Calculated properties

| formula | symmetry | case | functional | remark | computed minimum vertical band gap [eV] | measured |
|---|---|---|---|---|---|---|
| Ba3Ga3Si2NbO14 | P321 | - | rev-vdW-DF2 | - | 3.649 | - |
| AlIn2GaO6 | R3 | - | PBE0 | - | 4.319 | - |
| ordered Cd0.5Zn0.5Te | P-4m2 | - | GW (G0W0 from PBE) | - | 1.439 | - |
| SbVC2 | - | sheet | optB88-vdW | - | 1.388 | - |
| Cs2AuCuO2 | C2/m | - | DFT-HSE06 | - | 2.272 | - |
| Sc2In2AlN5 | C2/m | - | DFT-r2SCAN | - | 2.044 | - |
| Rb6Cl5Br | Cmmm | - | revPBE | - | 4.859 | - |
| Ba2Si (dibarium silicide) | Fm-3m | - | DFT-HSE06 | - | 0.328 | - |
| Ge2Sb2Se2Te3 | Cm | (100) in-plane biaxial strain of -0.75% | DFT-r2SCAN | doubtful: the gap is so narrow that the bands may be crossed or inverted | 0.199 | - |
| LuGaAl2O6 | R3 | - | HSE06@PBE | - | 5.710 | - |
| wurtzite zinc(II) oxide | P63mc | - | GW (G0W0 from PBEsol) | - | 2.049 | band gap = 3.44 eV (wurtzite, low temperature) |
| ZnTa2O6 (zinc tantalate) | C2/m | 20 GPa | PBE0@PBE | - | 6.146 | ZnTa2O6 (Pbcn) at ambient pressure: band gap = 4.36 eV |
| LaSc2BiO6 | R3 | - | DFT-HSE06 | - | 4.206 | - |
| Al10P8SbAs | Pm | - | HSE03 | - | 0.934 | - |
| ordered GaTe0.5Se0.5 | P3m1 | 2 GPa | HSE06@PBE | - | 0.767 | GaTe0.5Se0.5 (alloy, monoclinic, C2/m): band gap = 1.8 eV (nanostructure, photoluminescence) |
| GeO2 | I-4m2 | +2% biaxial strain in the (100) plane | DFT (LDA) | - | 4.109 | unstrained GeO2 (rutile, P42/mnm): band gap = 4.68 eV |